DFT results

r2SCAN+rVV10 predicts that MgCuAs (P4/nmm) has a formation energy of -0.43 eV/atom.
r²SCAN predicts that Ca2PbI6 (#84) has a volume of 60.5 Å³/atom.
r²SCAN gives MgZnS2 (#26) a density of 3.02 g/cm³, an energy above competing phases of 26 meV/atom and a cohesive energy of 3.58 eV/atom.
r2SCAN+rVV10 gives Pd3Sn2P2 (R-3m) a density of 8.08 g/cm³, an energy above competing phases of 235 meV/atom, a cohesive energy of 4.19 eV/atom and a states at Fermi level of 0.52 per eV per atom.
r²SCAN gives YGe2 (#63) a density of 6.03 g/cm³, an energy above competing phases of 33 meV/atom, a cohesive energy of 4.61 eV/atom and a states at Fermi level of 0.43 per eV per atom.
r²SCAN gives IrCu (#187) a magnetic moment of 0.27 μB/atom.
r2SCAN+U+V gives cubic perovskite KVF3 (element: V) a mean U by linear response in r2SCAN of 5.92 eV and a mean V to the ligands by linear response in r2SCAN of 1.75 eV.
GGA-PBE gives MgMn2Ti2O8 (#2) a density of 3.77 g/cm³ and a cohesive energy of 5.73 eV/atom.
r²SCAN predicts that RhPSe (P213) has an electronic permittivity by r2SCAN of 17.30.
r²SCAN gives Ru3ZnSi2 (#123) a volume of 12.7 Å³/atom.
r²SCAN gives Li2MgNi3O6 (C2/m) a calculated band gap of 0.72 eV.
r2SCAN+rVV10 predicts that PbEuO2Cl (Cmcm) has a density of 7.60 g/cm³, an energy above competing phases of 62 meV/atom, a cohesive energy of 4.77 eV/atom and a states at Fermi level of 0.27 per eV per atom.
GGA-PBE predicts that CsNa (#216) has a volume of 116.6 Å³/atom.
r²SCAN predicts that Ca3Ge2P4 (P21/c) has a bulk modulus of 58 GPa.
r²SCAN predicts that TiMoB2 (#38) has a formation energy of -0.86 eV/atom.
GGA-PBE gives ErMgSn (#139) a bulk modulus of 59 GPa.
r2SCAN+rVV10 gives InBF4 (#141) a volume of 16.1 Å³/atom. Experiment gives InBF4 (Pnma) a volume of 16.09 Å³/atom (diffraction).
GGA-PBE predicts that Fe2O3 (#9) has a formation energy of -1.25 eV/atom. Experiment gives Fe2O3 (hematite, R-3c) a formation enthalpy of -830.5 kJ/mol (298 K).
r²SCAN gives BaRh2SnSb (#107) a volume of 24.5 Å³/atom.
r²SCAN predicts that Mn4FeCo2Pt (#129) has a formation energy of -0.30 eV/atom.
r2SCAN+U predicts that Hg2MnF6 (#162) has a formation energy of -2.01 eV/atom.
r²SCAN predicts that MAX-phase Nb2GeC has a magnetic moment of 0.00 μB/atom.
GGA-PBE predicts that Cs3AgTe2 (Cmcm) has a density of 4.47 g/cm³, an energy above competing phases of 62 meV/atom and a cohesive energy of 2.35 eV/atom.
HSE gives NaCuTe (P4/nmm) a calculated least direct gap of 1.74 eV.